r2SCAN run on intermetallic LuNiAl [P-62m] finished: ΔE_f = -0.63 eV/atom
r2SCAN+rVV10 run on Cs₂SnGeI₆ [I4/m] finished: magnetization M = 0.00 μB per atom
r2SCAN+rVV10 run on Bi2SiO4Cl2 [C2/c] finished: ΔE_f = -1.86 eV/atom
HSE06 run on SrBiO₂Cl [Cmcm] finished: calculated electronic band gap = 4.53 eV [measured: band gap 3.5 eV (powder)]
r2SCAN run on CsCuHfTe₂Se [Cmcm] finished: modulus of rigidity = 19 GPa, modulus of elasticity in tension = 47 GPa
PBEsol+U+V (U and V by linear response) run on BeFeF₄ (beryllium iron fluoride) [Cmcm] finished: PBEsol+U+V max. site moment = 3.38 Bohr magnetons
r2SCAN run on Ca₃Al₄B₁₂ (calcium aluminum boride) [I4/mmm] finished: mass per unit volume = 2.45 g/cc, decomposition energy (negative if stable) = 16 meV/atom, E_coh = 5.39 eV/atom, total density of states (TDOS) at E_F = 0.10 per eV per atom
r2SCAN+U+rVV10 run on Mn₁₂F₂₃ (manganese fluoride) [Imm2] finished: FM stabilisation energy against the most favourable competing order = -13 meV per magnetic atom
PBEsol run on La₃Au₃Sb₄ (lanthanum gold antimonide) [I-43d], compare: elements finished: PBEsol equilibrium volume = 25.57 Å3/atom, formation energy calculated with the PBEsol functional = -0.987 eV/atom
PBE run on Li₂CaHfF₈ (lithium calcium hafnium fluoride) [I-4] finished: modulus of rigidity = 31 GPa, modulus of elasticity in tension = 82 GPa
PBEsol run on intermetallic NbFe₄Al₅ [C2/m] finished: mass per unit volume = 5.97 g/cc, total density of states (TDOS) at E_F = 0.13 per eV per atom
PBE run on Mn₃Fe₉B₂P₄ [P-62m] finished: magnetization M = 1.39 μB per atom
r2SCAN+U run on NaV₂O₄ (sodium vanadium oxide) [Pmc2₁] finished: volume per atom = 10.1 Å3/atom [measured: NaV2O4 (C2/c): volume 11.58 Å³/atom (293 K, diffraction)]
r2SCAN+U run on Li₃Cr₃VO₈ (lithium chromium vanadium oxide) [C2/m] finished: largest site-resolved magnetic moment = 2.42 Bohr magnetons, μ_0M = 0.17 T, FM stabilisation energy against the most favourable competing order = -32 meV per magnetic atom
r2SCAN+rVV10 run on NeHg₂Cl₄ [I-4] finished: mass per unit volume = 5.04 g/cc, decomposition energy (negative if stable) = 92 meV/atom, E_coh = 1.60 eV/atom
r2SCAN run on MgRh2H5 [P4/mmm] finished: partial charge on hydrogen from Bader analysis = -0.23 e